Calculated properties

rVV10 run on C₅H₃Cl₂HgI₂Bi [C2/c, monoclinic] finished: average volume per atom = 21.6 A^3/atom
DFT (PBEsol) run on Rb₂Au₂SeS₅ [C2, monoclinic] finished: average volume per atom = 26.7 A^3/atom
MACE-MPA-0 (machine-learned potential) run on Ba₃ZnP₂O [P4/mmm, tetragonal] finished: average volume per atom = 31.1 A^3/atom
BEEF-vdW run on Cu₂TiSeTe₂ [Cmc2₁, orthorhombic], -0.5% axial strain in the [010] direction finished: average volume per atom = 22.5 A^3/atom
PET-OMat-S (machine-learned potential) run on Ag₈In₃Sn [R3m, rhombohedral], +1% axial strain in the [0001] direction finished: average volume per atom = 20.9 A^3/atom
rVV10 run on Ga₇AlS₈ [P3m1, trigonal], under biaxial strain of -1% in the (0001) plane finished: average volume per atom = 22.0 A^3/atom
DFT (LDA) run on BaSbO3 [Pm-3m], at 2 GPa finished: average volume per atom = 14.4 A^3/atom
SevenNet-l3i5 (machine-learned potential) run on CaCu₂O₂ [I4₁/amd, tetragonal] finished: average volume per atom = 13.5 A^3/atom
DFT (PBEsol) run on MnFeCo3Ni3 [Cccm], +2% biaxial strain in the (001) plane finished: average volume per atom = 10.7 A^3/atom
MACE-MPA-0 (machine-learned potential) run on PtFe15 [Pm-3m], -1% uniaxial strain along [001] finished: average volume per atom = 12.2 A^3/atom
DFT (LDA) run on KBaP [F-43m], +1.2% biaxial strain in the (110) plane finished: average volume per atom = 34.6 A^3/atom
DFT (r2SCAN) run on Ti₃NbAl₈ [Cm, monoclinic] finished: average volume per atom = 15.8 A^3/atom
PET-OMat-S+D3(BJ) (machine-learned potential) run on Na₃TaF₈ [C2/c, monoclinic], under an applied pressure of 2 GPa finished: average volume per atom = 12.0 A^3/atom; vs measured: Na3TaF8 (C2/c) at ambient pressure: volume 12.42 Å³/atom (diffraction)
PET-MAD-S 1.6 (machine-learned potential) run on CaAgAsS₄ [I4̄, tetragonal], I4̄ ordering, 100% unlike pairs (remark: doubtful: it relaxed to a cell whose proportions differ from the given one's by over 8%) finished: average volume per atom = 27.3 A^3/atom
DFT (r2SCAN) run on Ti₄O₅ [I4/m, tetragonal] finished: average volume per atom = 10.0 A^3/atom
vdW-DF3-opt1 run on PbS [Pm3̄m, cubic], under an applied pressure of 3 GPa finished: average volume per atom = 22.5 A^3/atom; vs measured: PbS (Fm-3m) at ambient pressure: volume 26.06 Å³/atom (250 K, diffraction)
PET-OMAD-S (machine-learned potential) run on LaY₂ScP₄ [Imma, orthorhombic], under biaxial strain of -0.75% in the (001) plane finished: average volume per atom = 22.2 A^3/atom
HSE06+D3(BJ) run on C₂₀H₁₄N₂S₆ [P2₁/c, monoclinic] finished: average volume per atom = 11.6 A^3/atom; vs measured: volume 12.11 Å³/atom (271 K, diffraction)
DFT (PBEsol) run on IrAu3 [Pm-3m] finished: average volume per atom = 16.4 A^3/atom
DFT (LDA) run on trigonal Ge₂Bi₂Te₅ finished: average volume per atom = 29.8 A^3/atom
DFT (PBEsol) run on HfSi₂O₆ [C222, orthorhombic] finished: average volume per atom = 17.0 A^3/atom
SevenNet-l3i5 (machine-learned potential) run on ScTiCu₄In₂ [P4/mmm, tetragonal], P4/mmm ordering, 67% unlike pairs finished: average volume per atom = 16.5 A^3/atom
DFT (PBEsol) run on In₆N₄PAs [P3m1, trigonal], under biaxial strain of -2% in the (0001) plane finished: average volume per atom = 18.3 A^3/atom
r2SCAN+D3(BJ) run on C₁₀H₆Br₂AgI₄N₂ [P1̄, triclinic] finished: average volume per atom = 18.3 A^3/atom
PET-MAD-S 1.6+D3(BJ) (machine-learned potential) run on MgCd2Zn3S6 [P3m1], P3m1 order with 14% unlike pairs finished: average volume per atom = 21.6 A^3/atom
DFT (r2SCAN) run on LaY₅Sc₂O₁₂ [P1, triclinic], under an applied pressure of 6 GPa finished: average volume per atom = 14.0 A^3/atom
PET-OMat-S+D3(BJ) (machine-learned potential) run on Al₂TeO₆ [P3̄1m, trigonal] finished: average volume per atom = 9.4 A^3/atom
SevenNet-0+D3(BJ) (machine-learned potential) run on AgAlSe₂O₈ [C2/m, monoclinic] finished: average volume per atom = 13.0 A^3/atom
DFT (PBEsol) run on MgO [R3m, rhombohedral] finished: average volume per atom = 11.9 A^3/atom; vs measured: MgO (Fm-3m): volume 9.44 Å³/atom (diffraction)
PET-OMAD-S (machine-learned potential) run on Cu₃AsCl₃ [Pm, monoclinic] finished: average volume per atom = 20.7 A^3/atom
EAM (force field) run on Ag [Im-3m], at 7.5 GPa finished: average volume per atom = 16.1 A^3/atom; vs measured: Ag (Fm-3m) at ambient pressure: volume 17.05 Å³/atom (293 K, diffraction)
hybrid DFT (HSE06) run on MgAu₂SiS₂Se₂ [C2, monoclinic] (remark: doubtful: it relaxed to a cell whose proportions differ from the given one's by over 8%) finished: average volume per atom = 24.9 A^3/atom